DFT results

[DFT-PBEsol] MgSiS3 [C2/c, #15]: mean atomic volume = 20 Å^3/atom
[DFT-PBEsol] InAu2PdCo [P3m1, #156]: mean atomic volume = 18 Å^3/atom
[SOGGA11] Al5RuCu4 [P4/mmm, #123]: mean atomic volume = 14 Å^3/atom
[rev-vdW-DF2] Ge2Ga2Te5 [P-3m1], -0.5% biaxial strain in the (0001) plane: mean atomic volume = 27 Å^3/atom
[DFT-PBEsol] TiIr2Ga [I4/mmm], -2% uniaxial strain along [001]: mean atomic volume = 14 Å^3/atom
[DFT-r2SCAN] tetragonal strontium tin oxide [I4/mcm, #140], biaxial ε∥ = +1.5%, (001) plane: mean atomic volume = 14 Å^3/atom [experimental value: unstrained SrSnO3 (Pnma): volume 13.07 Å³/atom (diffraction)]
[DFT-r2SCAN] Au2CuSb4 [R-3m]: mean atomic volume = 24 Å^3/atom
[PET-OMat-S (machine-learned potential)] HfSb [R3m]: mean atomic volume = 25 Å^3/atom
[DFT-HSE06] Sr5PbS6 [P-31m]: mean atomic volume = 28 Å^3/atom
[PET-OMAD-S (machine-learned potential)] W2Mo2P5As3 [Cm], at 6 GPa: mean atomic volume = 15 Å^3/atom
[DFT-PBEsol] Fe5Co3 [I4/mmm]: mean atomic volume = 11 Å^3/atom
[vdW-DF3-opt1] alpha-niobium(IV) oxide, biaxial ε∥ = +1%, (001) plane: mean atomic volume = 12 Å^3/atom [experimental value: unstrained NbO2 (I41/a): volume 11.68 Å³/atom (diffraction)]
[MACE-MPA-0 (machine-learned potential)] Ga4Al3N4P3 [Imm2, #44]: mean atomic volume = 15 Å^3/atom
[LAK] Bi2Ca4SrO2 [Pmm2, #25]: mean atomic volume = 26 Å^3/atom
[DFT-PBEsol] Pd2W3 [I4/mmm, #139]: mean atomic volume = 15 Å^3/atom
[DFT-r2SCAN] ordered Mg0.5Hg0.5MnTe2 [R3m, #160] (remark: not the ground state): mean atomic volume = 33 Å^3/atom